formula & space group & experimental value & method & static dielectric constant ε0 \\
\hline
RuAs2O6 & P-31m & - & r²SCAN & 10.7 \\
NbO2F & #156 & NbO2F (alloy, Pm-3m): static permittivity 80 (film, impedance analyser) & r²SCAN & 60.4 \\
Rb2Mo3O10 & C2/c & - & r²SCAN & 7.7 \\
AlCl3 & C2/m & - & r²SCAN+rVV10 & 5.4 \\
zincblende GaP & - & static permittivity 11.1 (zincblende, 298 K) & HSE & 11.0 \\
AlSbO4 & I41md & AlSbO4 (P42/mnm): static permittivity 6.3 (ceramic, at 4 GHz) & r²SCAN & 10.4 \\
Sc2Te3 & #71 & - & r²SCAN+rVV10 & 23.4 \\
TiOF2 & #6 & - & HSE & 16.2 \\
Na2Ca(CO3)2 & #148 & - & r²SCAN & 6.9 \\
svyatoslavite (CaAl2Si2O8) & - & CaAl2Si2O8 (anorthite, P-1): static permittivity 6.88 & r²SCAN & 6.0 \\
Sr(SCN)2 & #12 & - & r²SCAN & 7.3 \\
CdInGaTe4 & #82 & - & r²SCAN+rVV10 & 11.6 \\
NbVO5 & #75 & - & r²SCAN & 26.3 \\
KGe3P3 & #26 & - & r²SCAN+rVV10 & 9.1 \\
HfNF & Pmmn & - & r²SCAN+D4 & 23.0 \\
Cs2O & P-3m1 & - & r²SCAN+rVV10 & 11.2 \\